LiReSbBi (I4/mmm) was studied in PW91 (remark: doubtful), where its total magnetic moment per atom equals 0.1 μB per atom.
AgAuNi2O4 (P63/mmc) was studied in r2SCAN, where its total magnetic moment per atom equals 0.3 μB per atom.
Within r2SCAN, hcp Ni (P63/mmc) (remark: doubtful) is found to have a total magnetic moment per atom of 0.7 μB per atom. Measurements on Ni (fcc, Fm-3m) find a saturation moment per atom of 0.6 μB.
Within PBEsol, IrCo2Ni (P21/m) is found to have a total magnetic moment per atom of 1.0 μB per atom.
BaFe₂ZrO₆ (R3) was studied in PBE, where its total magnetic moment per atom equals 0.0 μB per atom.
Co₃NiCu₃Zn (P-6m2) (at 6 gigapascals) was studied in PW91, where its total magnetic moment per atom equals 0.6 μB per atom.
Within LDA, rocksalt VO ((110) in-plane biaxial strain of -3%) is found to have a total magnetic moment per atom of 0.0 μB per atom.
ordered FeGe₀.₂₅Si₀.₇₅ (R3) was studied in AM05, where its total magnetic moment per atom equals 0.1 μB per atom.
Within WC, FeCl2 (C2/m) (+1% uniaxial strain along [010]) (remark: not the ground state) is found to have a total magnetic moment per atom of 0.0 μB per atom. Experiment gives unstrained FeCl2 (R-3m) a saturation moment per atom of 1.467 μB (single crystal, in a saturating field, 4.2 K, saturation magnetisation above the metamagnetic transition).
KYCrO3 (Imm2) was studied in HSE06 (remark: not the ground state), where its total magnetic moment per atom equals 0.7 μB per atom.
Within r2SCAN, AgCuVF6 (P42nm) is found to have a total magnetic moment per atom of 0.1 μB per atom.
Within PBEsol, CsTiSSe (Pmm2) is found to have a total magnetic moment per atom of 0.3 μB per atom.
Within HSE03, VNbO4 (Cmmm) (spins alternating (010) planes) is found to have a total magnetic moment per atom of 0.0 μB per atom.
CuAlCr₄S₈ (F-43m) (ε_biax = +1.5% in the (001) plane, all other strains zero) was studied in PBE0, where its total magnetic moment per atom equals 0.9 μB per atom.
MnPS₃ (C2/m) (ε_biax = +2.4% in the (001) plane, all other strains zero) was studied in HSE06, where its total magnetic moment per atom equals 0.0 μB per atom.
Mn₂CoNiP₂ (R3m) (at 6 gigapascals) was studied in PBE, where its total magnetic moment per atom equals 1.2 μB per atom.